1. Ba₃As₂Bi (No. 189): r2SCAN calculated E_gap 0.33 eV
2. Al2Te5 (C2/m): r2SCAN cell volume per atom 31.6 Å^3/atom
3. N2O (Pnma): LDA (remark: doubtful) orientationally averaged effective hole mass (harmonic average) 4.085 mₑ
4. SnGe5S3Te3 (Cm): HSE06 calculated E_gap 0.34 eV
5. Ga₇P₂As₂Sb₃ (No. 160): PET-OMat-S (machine-learned potential) cell volume per atom 25.5 Å^3/atom
6. litharge (PbO): optB88-vdW heat of formation -1.26 eV atom⁻¹ [measured: formation enthalpy -219 kJ/mol (litharge, 298 K)]
7. ordered Ta₁.₅Nb₀.₅Mo (No. 139): r2SCAN average DOS within approximately ±0.4 eV of the Fermi level 0.971 states/eV per atom
8. Y₂Sb (No. 129): r2SCAN heat of formation -0.99 eV atom⁻¹
9. C10H4Bi2S2 (P21/c), +1% biaxial strain in the (001) plane: r2SCAN+D3(BJ)+SOC calculated E_gap 0.00 eV
10. HfZrAg8 (C2/m): PBEsol Debye temperature ΘD from the average sound velocity 237.9 K
11. Y2Ni3 (Cmce), on the lattice of Sc2Ni3: HSE06 calculated E_gap 0.00 eV
12. wurtzite AlAs (P63mc), +2% uniaxial strain along [0001]: PBEsol unit cell dimension a 3.993 Å, lattice parameter c 6.720 Å, density ρ 3.648 g/cm³, mean nearest-neighbour distance 2.462 Å, shortest Al–X distance (X in the first shell) 2.462 Å, longest Al bond length in the first coordination shell 2.494 Å [measured: unstrained AlAs (zincblende, F-43m): density 3.76 g/cm³]
13. Sc5SeS4 (Immm), -1.5% uniaxial strain along [100]: HSEsol calculated E_gap 0.00 eV
14. S₂As₂O₉ (No. 14), at p = 1 GPa: r2SCAN+D3(BJ) (remark: without LO-TO splitting) top zone-centre optical mode 1309 cm^-1
15. TiAlSe3 (Pnma): SOGGA (remark: doubtful: it includes the strain energy of another functional's geometry) heat of formation -0.80 eV atom⁻¹
16. Ga₅N₄Sb (No. 160), -0.5% (0001) biaxial strain: GFN1-xTB (tight binding) ΔE vs. the undeformed cell 0.439 meV per atom, mean biaxial stress (tension positive) -0.964 GPa
17. CaTiN2 (Pmmn): BLYP cell volume per atom 14.0 Å^3/atom [measured: volume 13.41 Å³/atom (293 K, diffraction)]
18. In₃Ga₄AlN₈ (No. 6): GFN1-xTB (tight binding) lowest ω_opt(Γ) (< 0 if imaginary) 54.59 cm^-1
19. Ag₂CuIn₉ (No. 12): WC average DOS within approximately ±0.4 eV of the Fermi level 0.373 states/eV per atom
20. MgScTi₄Co₆ (No. 139), at p = 10 GPa: PBEsol+DMFT long-time d-shell moment in the paramagnet (maximum over sites) 0.297 μ_B, largest equal-time local magnetic moment of any d shell 1.617 μ_B, mass enhancement factor 1.399
21. Cu2ZnTiS2Se2 (Ama2): PET-OMat-S (machine-learned potential) cell volume per atom 20.8 Å^3/atom
22. ZrPdAuIn (No. 216): optB88-vdW single-crystal elastic constant C44 61.37 GPa, polycrystalline Poisson's ratio ν (Hill average) 0.396
23. Sb₃Te₄ (No. 166), at p = 3 GPa: r2SCAN+D3(BJ) volume change -6.447 %
24. Mg₂RhCuO₆ (No. 146), uniaxial ε_[11-20] = +3%, ε⊥ = 0: r2SCAN (remark: doubtful: the average over energy may be far from the value at the Fermi level itself, and can even change the other way) average DOS within approximately ±0.2 eV of the Fermi level 0.594 states/eV per atom
25. MoInF₆ (No. 225): HSE06 calculated E_gap 3.01 eV
26. CrAu4Mg3 (I4/mmm): BEEF-vdW (remark: not the ground state) cell volume per atom 18.3 Å^3/atom
27. Ti₂CoIrGe₂ (No. 26): r2SCAN heat of formation -0.67 eV atom⁻¹
28. Y₄Co₂InGa₃ (No. 8), uniaxial strain ∥ [010]: +1.5%: LDA average DOS within approximately ±0.2 eV of the Fermi level 0.939 states/eV per atom
29. CdSiN₂ (No. 122): PBEsol effective mass of electrons 0.30 mₑ
30. CdHgZn₂Te₄ (No. 8), -0.5% (001) biaxial strain: Stillinger-Weber (force field) ΔE vs. the undeformed cell 0.347 meV per atom, mean biaxial stress (tension positive) -0.360 GPa
31. Al₃N₂As (No. 36), +0.75% (001) biaxial strain: PBEsol effective mass of electrons 0.33 mₑ
32. Pt₃Co₄Ge₄ (No. 156): PBEsol average DOS within approximately ±0.4 eV of the Fermi level 0.783 states/eV per atom, spin polarization near the Fermi level -18.40 %, maximum local spin moment 0.747 μ_B